formula  space group  case  measured  functional  remark  result
ScAlWO6  P-31c  -  -  BEEF-vdW  -  C13 99.14 GPa; C33 216.1 GPa; C44 82.32 GPa; Voigt-Reuss-Hill Poisson ratio ν_VRH 0.276; isotropic aggregate V_P 6.966 km/s; transverse wave speed c_T in a polycrystalline solid 3.876 km/s
GaInO3  Pcca  -  GaInO3 (β-Ga2O3 type, C2/m): band gap = 3.3 eV (approximate)  PBEsol  -  theoretical electronic band gap 1.25 eV
In2SbAs  P3m1  -  -  PET-OMat-S (machine-learned potential)  -  V/N 33.1 Å³ per atom
PbCd2ZnSe4  Pm  +1.2% biaxial strain in the (001) plane  -  HSE06  -  theoretical electronic band gap 1.15 eV
GaAsSiSe  P3m1  -  -  rev-vdW-DF2  -  C13 14.24 GPa; C33 25.78 GPa; C44 9.82 GPa; Voigt-Reuss-Hill Poisson ratio ν_VRH 0.238
CdLiCsO2  C2/m  -  -  r²SCAN  -  E_f -1.47 eV atom⁻¹
TiBaAs2  P6_3/mmc  -  -  r²SCAN  without LO-TO splitting  highest optical phonon frequency at Γ 256 cm⁻¹
rhombohedral perovskite NbKO3  -  +0.75% uniaxial deformation along [1-100]  unstrained NbKO3 (R3m): highest zone-centre phonon = 600 cm⁻¹ (A1(TO) frequency)  PBEsol  doubtful: the cells may differ in a second way, such as a distortion that only some of them made, so their differences needn't come from the stated change; without LO-TO splitting  highest optical phonon frequency at Γ 572 cm⁻¹